First-principles data

According to r²SCAN, a neutral Cu vacancy (V$_{Cu}$) in Ba$_3$RuCu$_2$O$_9$ (space group P$\bar{3}$m1) (30-atom supercell) (remark: doubtful) has a DOS within ~0.4 eV of E$_F$ of 0.405 states/eV per atom and a max. atomic spin moment m$_s$ of 1.028 Bohr magnetons.

According to HSE03, a neutral In vacancy (V$_{In}$) (next to 1 In and 3 Se) in In$_2$GaSe$_3$ (space group C2/m) (36-atom supercell) has a calculated energy gap between occupied and unoccupied states of 0.686 eV, a net spin magnetization integrated over the cell of 1 Bohr magnetons and a max. atomic spin moment m$_s$ of 0.437 Bohr magnetons.

At the LDA level, a neutral S vacancy (V$_{S}$) (site 3 of 4) in W$_2$CrS$_4$Se$_2$ (space group P3m1) (36-atom supercell) shows a net spin magnetization integrated over the cell of 0.000 Bohr magnetons and a max. atomic spin moment m$_s$ of 0.000 Bohr magnetons.

At the HISS level, the (001) surface of SrHN (space group Cmcm) (13.6 Å thick) shows an electron affinity of 0.96 eV.

At the r²SCAN level, the (010) surface of K$_2$HSBr (space group P2$_1$/m) (7.2 Å thick) shows a calculated band gap E$_g$ of 3.61 eV.

According to GGA-PBEsol, La$_2$NiAl$_4$Ge$_2$ (space group I4/mmm) has a lowest zone-center optical phonon frequency (negative if imaginary) of 73.62 cm⁻¹.

According to HSE, an Ag atom occupying a Pt lattice site (Ag$_{Pt}$) (next to 3 Al and 6 Hf) in HfPtAl (space group P$\bar{6}$2m) (on 1 of 9 sublattice sites) has a DOS within ~0.4 eV of E$_F$ of 0.254 states/eV per atom.

At the GGA-PBEsol level, the (110) surface of W4Mo3 (space group C2/m) (4.3 Å film) shows a work function of 4.61 eV.

According to HSE, a neutral C interstitial (C$_{i}$) in BaSn$_2$Ge$_2$ (space group I4/mmm) (25 atoms per supercell, pure elements as reference) (remark: doubtful: it includes the strain energy of another functional's geometry) has a formation energy E$_f$ of 2.59 eV.

At the HSEsol level, the (001) surface of ZrGe (space group Pnma) (13.4 Å thick) shows a calculated band gap E$_g$ of 0.00 eV. Measurements on bulk ZrGe (Pnma) find a band gap of 0 eV (metallic, no gap).

At the mBEEF level, the (010) surface of LiCaBi (space group Pnma) (11.7 Å thick) shows an ionization potential (IP) of 3.48 eV.

At the HSEsol level, a two-dimensional (2D) nanosheet of FeGeOSe (space group Pca2$_1$) (1L nanosheet) (remark: not the ground state) shows a calculated band gap E$_g$ of 1.68 eV.

At the GGA-PBEsol level, the (11$\bar{2}$0) surface of SrPdF$_6$ (space group R$\bar{3}$m) (7.3 Å thick) shows an electron affinity of 6.45 eV.

According to r2SCAN+D3(BJ)-ATM, a Be atom occupying a B lattice site (Be$_{B}$) in K$_2$LiBO$_3$ (space group C2) (on 1 of 4 sublattice sites) has a net spin magnetization integrated over the cell of 1 Bohr magnetons and a max. atomic spin moment m$_s$ of 0.459 Bohr magnetons.

According to r2SCAN+SOC, the (11$\bar{2}$0) surface of Ag$_5$Cu$_2$ (space group R$\bar{3}$m) (7.0 Å thick) has a work function of 4.20 eV.

According to AM05, a Sn atom occupying a Sb lattice site (Sn$_{Sb}$) in Hf$_6$InSb (space group Pm$\bar{3}$) (on 1 of 4 sublattice sites) has a DOS within ~0.4 eV of E$_F$ of 1.079 states/eV per atom.

At the HSE level, a neutral Sc-on-Ga antisite (Sc$_{Ga}$) in Sc$_2$Rh$_4$ZnGa (space group P4/mmm) (32 atoms per supercell, pure elements as reference) (remark: doubtful: it includes the strain energy of another functional's geometry) shows a formation energy E$_f$ of 0.03 eV.

At the r²SCAN level, a slab model of the (11$\bar{2}$0) surface of PdAgSn$_2$ (≈10-Å-thick layer) shows a work function of 4.51 eV.

According to vdW-DF3-opt2, the (001) surface of Y$_4$Ga$_2$N (space group I4/mmm) (22.3 Å thick) has a work function of 3.06 eV.

According to r²SCAN, WMo$_2$Cr (space group F$\bar{4}$3m) has a lattice constant a of 6.181 Å.

According to HSEsol, the (110) surface of MgLa$_2$ (space group P4/mmm) (7.9 Å thick) has a DOS within ~0.2 eV of E$_F$ of 1.051 states/eV per atom.

At the GGA-PBEsol level, Cu3AgSn2S4Se2 (space group P1) shows a cell volume per atom of 21.5 Å^3/atom.

At the HSE level, a S atom occupying a Se lattice site (S$_{Se}$) in Nb$_5$Se$_4$ (space group I4/m) (on 1 of 12 sublattice sites) shows a DOS within ~0.4 eV of E$_F$ of 0.404 states/eV per atom.

At the HSE level, the (110) surface of MoCu (space group P4/mmm) (3.6 Å thick) shows a calculated band gap E$_g$ of 0.00 eV.

According to r2SCAN+D3(BJ), a neutral Te vacancy (V$_{Te}$) in Mg$_2$Cd$_2$S$_3$Te (space group R3m) (32 atoms per supercell, pure elements as reference) (remark: doubtful: it includes the strain energy of another functional's geometry) has a formation energy E$_f$ of 3.49 eV.

At the HSE12s level, Cu$_2$C$_3$S$_3$ (space group P$\bar{1}$) shows a DOS within ~0.4 eV of E$_F$ of 0.126 states/eV per atom.

At the vdW-DF3-opt1 level, a two-dimensional (2D) nanosheet of ZrS$_2$ (space group R$\bar{3}$m) (4-layer-thick film) shows an ionization potential (IP) of 6.49 eV. Experiment gives ZrS2 (P-3m1) an ionisation energy of 6.9 eV (single crystal, (001) face, photoemission threshold).

According to r²SCAN, the (100) surface of SrAuP (space group I41md) (10.7 Å film) has a mean distance to the closest neighbouring atom of 2.653 Å, a z$_{max}$ − z$_{min}$ of the slab's atomic positions of 9.033 Å and a minimum interatomic distance of 2.334 Å.

At the SCAN+rVV10 level, a Ge-for-Sb substitution (Ge_Sb) (site 4 of 6) in a sheet of SSb2SeTe (1 out of 18) (remark: doubtful: it includes the strain energy of another functional's geometry) shows a ΔE$_{sub}$ of 0.68 eV.

According to LDA, Ag$_8$Ga$_2$Sb (space group C2/m) has a cell volume per atom of 16.6 Å^3/atom.

According to HSE, the (010) surface of Ca$_2$Ir$_2$InSn$_3$ (space group Cm) (6.5 Å thick) has a work function of 3.90 eV.

At the GGA-PBEsol level, the (001) surface of CaTiF6 (space group Fm-3m) (8.2 Å film) shows an ionization potential (IP) of 9.53 eV.